Computed values

With r2SCAN+SOC, we obtain for In2BiSbSe4 [P2/m] an E_f of -0.35 eV/atom.
With PET-OMat-S (machine-learned potential), we obtain for ScTiMn4 [F-43m] (-1% biaxial strain in the (111) plane) a strain energy per atom of 1.454 meV atom⁻¹ and a mean in-plane stress σ_∥ (positive = tensile) of -1.883 GPa.
Calculations on monoclinic ordered HfTe0.5Se0.5 [Pc] with SCAN yield an E_f of -0.90 eV/atom.
Calculations on orthorhombic Sc3Se2S [Immm] (-1% [001] uniaxial strain) with PBEsol (remark: without LO-TO splitting) yield a highest phonon wavenumber at q = 0 (without LO–TO splitting) of 373 cm⁻¹.
With r2SCAN, we obtain for tetragonal SrTaIr2Al [I-4m2] a ρ(300 K) of 45.4 μΩ cm.
Calculations on orthorhombic ordered Zr1.5Ti0.5PbO2 [Amm2] with PBEsol (remark: doubtful) yield a cell volume per atom of 15.6 Å³/atom.
Calculations on hexagonal V4ZnC2Sb [P-6m2] with SevenNet-0 (machine-learned potential) yield a bulk modulus B of 135 GPa.
With optB86b-vdW, we obtain for tetragonal MgPd5Se [P4/mmm] a calculated band gap of 0.00 eV.
Calculations on trigonal ordered ZnS0.25Se0.25Te0.5 [P3m1] with Stillinger-Weber (force field) yield a second-order elastic constant C44 of 27.32 GPa, a Poisson's ratio (Hill) of 0.324, an isotropic aggregate V_P of 5.011 km s⁻¹, an isotropic aggregate V_S of 2.555 km s⁻¹ and a Debye temperature from elastic constants of 291.8 K.
With LDA, we obtain for tetragonal Ca3SbIBr2 [P4/mmm] a calculated direct band gap of 1.301 eV.
With HSE06, we obtain for monoclinic Tl3GaP4 [Pm] (remark: doubtful: it includes the strain energy of another functional's geometry) an E_f of 0.02 eV/atom.
Calculations on trigonal SrCr2Sb2 [P-3m1] with PBEsol+SOC yield a calculated band gap of 0.00 eV.
With vdW-DF2, we obtain for Ru2RhNiAl4 [Pmm2] (-3% uniaxial strain along [100]) (remark: doubtful: the average over energy may be far from the value at the Fermi level itself, and can even change the other way) an electronic DOS in a window of about ±0.2 eV centered on the Fermi energy of 0.255 states/eV per atom.
Calculations on cubic YGa3 [Pm-3m] (at the lattice parameters of YAl3) with SCAN yield an electronic DOS in a window of about ±0.2 eV centered on the Fermi energy of 0.393 states/eV per atom and a Fermi velocity averaged over the Fermi surface of 7.951 10⁵ m/s.
Calculations on cubic Rb3BiSe4 [I-43m] with evGW0@PBEsol yield a calculated direct band gap of 2.394 eV.
With HSE06, we obtain for tetragonal Zn2Pt5Cu [I4/mmm] (at the lattice parameters of Mg2Pt5Cu) (remark: doubtful) an electronic DOS in a window of about ±0.2 eV centered on the Fermi energy of 0.468 states/eV per atom.
Calculations on rhombohedral ordered CGe0.4Si0.6 [R3m] with r2SCAN yield a cell volume per atom of 11.2 Å³/atom.
With PBEsol, we obtain for monoclinic BaC2 [C2/c] a calculated direct band gap of 2.001 eV.
Calculations on hexagonal Cu3As [P6322] with LDA yield an electronic DOS in a window of about ±0.2 eV centered on the Fermi energy of 0.406 states/eV per atom.
Calculations on Pb2In2O5 [P4/mmm] with HSE06 (remark: doubtful: two programs disagree under PBEsol) yield a lattice parameter c of 8.178 Å.
Calculations on stannite-type Cu2ZnSnSe4 with r2SCAN (remark: without LO-TO splitting) yield a highest phonon wavenumber at q = 0 (without LO–TO splitting) of 228 cm⁻¹. Measurements on Cu2ZnSnSe4 (I-4) find a highest zone-centre phonon of 236 cm⁻¹ (powder, Raman).
With PBEsol, we obtain for AuFeI4 [I-4] (on the lattice of AgFeI4) (remark: without LO-TO splitting) a highest phonon wavenumber at q = 0 (without LO–TO splitting) of 227 cm⁻¹.
Calculations on rhombohedral RuCuBi2O6 [R3] with HSEsol (remark: not the ground state) yield a magnetic moment per atom of 0.30 μ_B/atom.
With optB86b-vdW, we obtain for tetragonal BaTiRuAs2 [I-4m2] an electronic DOS in a window of about ±0.2 eV centered on the Fermi energy of 0.542 states/eV per atom.